We ran GGA-PBEsol on Zr4AsO2S (P-6m2) (remark: without LO-TO splitting) and found that its top zone-centre optical mode is 406 cm^-1.
When Cd2AgZn (Pm) is calculated with BEEF-vdW, the cell volume per atom is 20 Å^3/atom.
When Ge2BiSbS5 (Cm) (in the Ge2BiSbSe5 lattice) is calculated with WC, the theoretical energy band gap is 0.5 eV.
When BaTaNO2 (P4mm) is calculated with SevenNet-0 (machine-learned potential), the cell volume per atom is 14 Å^3/atom.
When RbNaMg2P2 (P4mm) is calculated with GGA-PBEsol, the bulk elastic modulus is 25 GPa.
When Si2CN4 (Aea2) (+1.5% shear strain between [001] and [100]) is calculated with HSE, the theoretical direct band gap is 5.824 eV.
We ran HISS on Mo3W5 (Cmmm) (in the Ta3W5 lattice) and found that its theoretical energy band gap is 0.0 eV.
When In3AlSb4 (Pm) is calculated with GGA-PBEsol (remark: without LO-TO splitting), the top zone-centre optical mode is 295 cm^-1.
We ran HSE on CuGa3Sb2Te2 (P-4m2) and found that its theoretical energy band gap is 0.7 eV.
When AlGa3N3As (Cm) is calculated with HSE, the cell volume per atom is 14 Å^3/atom.
We ran BEEF-vdW on Ag2HgSnS3Se (Cm) (under uniaxial strain of +2% in the [010] direction, other dimensions fixed) and found that its lowest Γ-point phonon frequency excluding acoustic modes (imaginary reported as negative) is 19.51 cm^-1.
When HgCd3STe3 (R3m) is calculated with GGA-PBEsol, the GH is 14.15 GPa, the Young's modulus (Voigt–Reuss–Hill average) is 38.36 GPa, the single-crystal elastic constant C11 is 66.64 GPa, the single-crystal elastic constant C12 is 34.41 GPa, the single-crystal elastic constant C13 is 30.92 GPa and the single-crystal elastic constant C33 is 73.13 GPa.
When GeSi7 (Pmm2) (+1% uniaxial strain along [001]) is calculated with MACE-MPA-0 (machine-learned potential), the strain energy is 0.541 meV atom⁻¹ and the axial stress under uniaxial loading (tensile positive) is 0.844 GPa.
When Sr2AlO3H (I4mm) ((110) plane strained biaxially by +3%) is calculated with r²SCAN, the static dielectric constant ε0 is 13.
We ran PBE0 on Sn3Ge3SeSTe4 (Cm) (remark: doubtful: the cells may differ in a second way, such as a distortion that only some of them made, so their differences needn't come from the stated change) and found that its formation energy referenced to the Cm phases of Sn3Ge3Se2Te4 and Sn3Ge3S2Te4 is 1.313 meV atom⁻¹.
We ran r2SCAN+SOC on PdF4 (I41md) and found that its cell volume per atom is 13 Å^3/atom. In experiments on PdF4 (Fdd2), the volume is 12.57 Å³/atom (diffraction).